Calculated properties

Within HSE, H in an interstitial position in orthorhombic ZnSb (#61) is found to have a (+1/-1) charge transition level above the VBM of 0.23 eV and a (+1/-1) charge transition level below the CBM of 0.39 eV.
Nb3SeI3Br4 (#156) was studied in r2SCAN+rVV10, where its energy above hull (E_hull) equals 14 meV/atom.
I41md NbAs(001) on I4/mmm Ca2ZnN2(001) was studied in r2SCAN+rVV10 (remark: this method failed a lab check: work of separation), where its interface separation energy equals 1.78 J/m^2.
Within r2SCAN with HSE06 band edges, Si on Al's site in Ba3AlF9 (Pnma) (in the growth that favours it most) is found to have a formation energy at the VBM for charge state +1 of -5.22 eV, a formation energy at the VBM for charge state -1 of 8.89 eV, a formation energy at the VBM for charge state -2 of 16.53 eV and a formation energy at the VBM for charge state -3 of 23.37 eV.
CaIr2Zn5 (#71) was studied in r²SCAN, where its Ir quadrupolar coupling constant CQ (absolute value) equals 116 MHz and its max. NQR freq. (Ir) equals 59.3 MHz.
Within HSE06+SOC, electrons in Ba3Ca2Si2N6 (C2/c) is found to have a thermoelectric power (TEP) at 300 K with doping of 1e+21 per cubic centimetre of -22 μV K⁻¹.
Within r²SCAN, F on O's site next to a vacancy of O in anatase TiO2 (I41/amd) is found to have a lowest calculated energy vs. the NN pair (charge +3, separation 5.88 Å) of 0.12 eV.
Within r²SCAN, CaMg3Pt (#11) is found to have a Vzz(Pt) of 15.2 ×10²¹ V/m² and an EFG asymmetry parameter η at the Pt site of 0.65.
Within DD-RSH-CAM, Ta-site Ti in Ta2O5 (#8) (site 2a at 0.48 0 0.45) is found to have a (-1/-2) charge transition level below the CBM of 1.13 eV.
Within r2SCAN+SOC, HfFeNiAl (#216) is found to have an iron orbital moment m_orb for S ∥ c of 0.033 μB.
chalcopyrite MgSiN2 was studied in r²SCAN, where its powder SHG coefficient equals 0.52 pm/V, its d_max for E(2ω) ∥ E(ω) equals 0.71 pm/V and its Miller's rule coefficient Δ equals 0.016 pm/V.
Within r2SCAN with HSE06 band edges, Hf-site Co in o-HfO2 (#29) is found to have a (+3/+2) charge transition level above the VBM of 0.12 eV, a (+3/+2) charge transition level below the CBM of 5.97 eV, a (+2/+1) charge transition level above the VBM of 0.80 eV, a (+2/+1) charge transition level below the CBM of 5.28 eV, a (+1/0) charge transition level above the VBM of 1.12 eV and a (+1/0) charge transition level below the CBM of 4.96 eV.
MnPS3 (#12) was studied in r2SCAN+rVV10, where its phonon free energy at 298 K equals 9 meV/atom.
NiIrSn4 (#123) was studied in r²SCAN, where its Ir quadrupolar coupling constant CQ (absolute value) equals 93.2 MHz and its max. NQR freq. (Ir) equals 46.6 MHz.
TaFe2Pt8 (#12) was studied in r2SCAN+SOC, where its Ta orbital magnetic moment (spin quantization axis along b) equals -0.021 μB, its Fe orbital magnetic moment (spin quantization axis along b) equals 0.068 μB, its μ_orb of Ta (spins ∥ [101]) equals 0.000 μB and its μ_orb of Fe (spins ∥ [101]) equals 0.068 μB.
MgMn2SnO6 (#146) was studied in r2SCAN+U, where its root-mean-square displacement of Mg along one axis at 0 K equals 0.051 Å, its root-mean-square displacement of Mn along one axis at 0 K equals 0.038 Å, its root-mean-square displacement of Sn along one axis at 0 K equals 0.030 Å and its root-mean-square displacement of O along one axis at 0 K equals 0.053 Å.
Within r²SCAN, the 193Ir nuclear gamma resonance (NGR) spectrum of Y3Ir2Al9 (#71) is found to have a Mössbauer quadrupole splitting of iridium of 2.75 mm/s, a Vzz(Ir) of 15.5 ×10²¹ V/m² and an EFG asymmetry parameter η at the Ir site of 0.97.
Within r²SCAN, SiO2 (#122) (at 300 K) is found to have a κL,a of 18 W m-1 K-1, a κL along b of 18 W m-1 K-1 and a κ_lat (c axis) of 14 W m-1 K-1. When SiO2 (P3221) is measured, the thermal conductivity is 6.2 W/(m K) (in the basal plane, at room temperature, by beam-offset frequency-domain thermoreflectance, on a single crystal). When SiO2 (phase not stated) is measured, the thermal conductivity is 10.4 W/(m K) (single crystal, along c, 300 K).
Within r²SCAN, the 197Au nuclear gamma resonance (NGR) spectrum of Ca2Cu3AuGe4 (#115) is found to have a Mössbauer quadrupole splitting of gold of -0.33 mm/s, a Vzz(Au) of -3.14 ×10²¹ V/m² and an EFG asymmetry parameter η at the Au site of 0.00.
Sc3RuPt2 (#123) was studied in r²SCAN, where its Vzz(Pt) equals -13.3 ×10²¹ V/m² and its EFG asymmetry parameter η at the Pt site equals 0.00.
Within r²SCAN, Ca4Nb2O9 (#14) is found to have an electron effective mass including polaronic renormalisation of 3.8 m0.
Within r²SCAN, La2Ir3Sn (#166) is found to have an Ir quadrupolar coupling constant CQ (absolute value) of 300 MHz and a max. NQR freq. (Ir) of 172 MHz.
tetragonal Mn3Ge (I4/mmm) was studied in r2SCAN+SOC, where its MAE density equals 1.68 MJ/m³, its magnetic anisotropy energy (MAE) equals 0.18 meV per magnetic atom, its μ₀H_a equals 16 T, its hardness parameter κ equals 5.42 and its BH_max limit equals 14 kJ/m³. Experiment gives Mn3Ge (I4/mmm) a magnetic anisotropy constant of 0.91 MJ/m³ (D0_22, 298 K).
Ti3IrTe6 (R-3) was studied in r²SCAN, where its Vzz(Ir) equals -3.36 ×10²¹ V/m², its EFG asymmetry parameter η at the Ir site equals 0.00, its Ir quadrupolar coupling constant CQ (absolute value) equals 66.4 MHz and its max. NQR freq. (Ir) equals 33.2 MHz.